Calculated properties

Task: estimate the non-SCC DFTB+LJ (tight binding) result for a sheet of BN [P-6m2] (4 layers) (remark: doubtful: it includes the strain energy of another functional's geometry).
Answer: energy of cleavage 0.62 J/m²

Q: What does DFT-PBEsol give for a neutral H interstitial in Zn6S3SeTe2 [Pmm2] (24-atom cell, from the pure elements)?
A: The energy of formation is 1.87 eV.

Q: What does MACE-MPA-0 (machine-learned potential) give for the (010) surface plane of monoclinic YNbO₄ (16.4 Å slab)?
A: The surface energy is 0.99 J/m².

Task: estimate the DFT (LDA) result for FeCoB₂ [Pmc2₁].
Answer: near-Fermi-level density of states (DOS, window half-width ≈ 0.2 eV) 0.661 states/eV per atom, spin polarization near E_F -58.94 % and highest spin moment of any atom 0.977 μB

Task: estimate the DFT (LDA) result for a tantalum dopant on a tin site (Ta_Sn) in Pb₂SnTiO₆ [P4mm] (1 out of 4) (remark: doubtful: it includes the strain energy of another functional's geometry).
Answer: substitutional energy -4.21 eV

Q: What does PBE0@PBE give for the (11-20) surface plane of NaBiTe₂ [R3m] (10.5 Å slab)?
A: The electron affinity (EA) is 3.56 eV.

Q: What does DFT-PBEsol give for Hg substituting for Al (next to 8 Al, 2 Nb and 2 Ta) in TaNbAl6 [C2/m] (1 in 36)?
A: The length of lattice vector a is 9.378 angstrom, the cell length b is 3.841 angstrom, the unit-cell parameter c is 7.677 angstrom, the average distance from the impurity site to the 12 nearest atoms is 2.856 angstrom and the relative change in volume per atom is 0.943 %.

Task: estimate the r²SCAN+rVV10 result for BiSb₃Se₂Te₄ [P1] (remark: doubtful: the k-points may have missed a band edge, or a crossing of bands).
Answer: theoretical occupied-unoccupied gap 0.065 eV

Task: estimate the DFT-PBEsol result for Ir₃Ni₂ [C2/m].
Answer: length of lattice vector a 8.748 angstrom, cell length b 2.671 angstrom, unit-cell parameter c 6.337 angstrom, crystallographic density D_x 18.12 g/cm^3, average nearest-neighbor distance 2.542 angstrom and angle between the a and c axes of the conventional cell 120.8 °

Task: estimate the DFT-PBEsol result for a selenium dopant on a phosphorus site (Se_P) (next to 3 Ga and 1 In) in In₂Ga₂P₃As [R3m] (1 out of 12).
Answer: theoretical occupied-unoccupied gap 0.000 eV

Q: What does DFT-PBE give for Pb2SeTe [R-3m]?
A: The length of lattice vector a is 4.511 angstrom, the unit-cell parameter c is 22.10 angstrom, the crystallographic density D_x is 7.945 g/cm^3, the average nearest-neighbor distance is 3.157 angstrom and the shortest interatomic contact is 3.123 angstrom.

Task: estimate the PBE+D3(BJ) result for a two-dimensional crystal of Sb₂Te₃ [R-3m] (thickness of 3 layers).
Answer: energy of cleavage 0.48 J/m²

Task: estimate the PET-OMAD-S (machine-learned potential) result for TaNb₂CN₂ [Pm].
Answer: mean atomic volume 11.5 Å³ per atom

Q: What does DFT (LDA) give for 1T-TaS₂ [P-3m1]?
A: The near-Fermi-level density of states (DOS, window half-width ≈ 0.4 eV) is 0.447 states/eV per atom.

Q: What does DFT-PBEsol give for a (110) thin film of InAs (~9 Å thick, outermost As replaced by P)?
A: The electron affinity (EA) is 4.23 eV.

Task: estimate the PBE+D3(BJ) result for a two-dimensional crystal of CdI2-type HfS₂ (thickness of 3 layers).
Answer: ionisation energy 6.32 eV

Q: What does DFT-r2SCAN give for the (100) surface plane of Ca₂CuO₂Cl₂ [I4/mmm] (7.7 Å slab)?
A: The work function Φ is 5.03 eV.

Task: estimate the AM05 result for TiPdGe [P-62m] (remark: doubtful: it includes the strain energy of another functional's geometry).
Answer: ΔH_f -0.76 eV/atom

Q: What does PET-OMAD-S (machine-learned potential) give for the (010) surface of SiGe2N4 [P21/m] (7.6 Å film)?
A: The surface energy is 2.30 J/m².

Q: What does DFT-PBEsol give for the (110) surface of ZrTiO4 [C2/m] (3.7 Å film)?
A: The theoretical energy band gap is 3.81 eV.
In the lab, bulk ZrTiO4 (alloy, Pbcn) shows a band gap of 3.65 eV (diffuse reflectance at room temperature).

Task: estimate the DFT-PBEsol result for the (001) surface plane of FeB-type ZrSi (10.6 Å slab).
Answer: work function Φ 3.94 eV

Task: estimate the HSE06@PBE result for the (100) surface plane of GaAlN₂ [Pmn2₁] (6.3 Å slab).
Answer: theoretical energy band gap 3.44 eV

Task: estimate the r²SCAN+D4 result for the (110) surface of CeS [Fm-3m] (7.9 Å film) (remark: doubtful: it includes the strain energy of another functional's geometry).
Answer: surface energy 1.47 J/m²

Task: estimate the SCAN result for Ti₃MoRuCo [P4mm] (biaxially strained by +0.5% in the (001) plane).
Answer: near-Fermi-level density of states (DOS, window half-width ≈ 0.4 eV) 0.684 states/eV per atom, spin polarization near E_F 10.83 % and highest spin moment of any atom 1.296 μB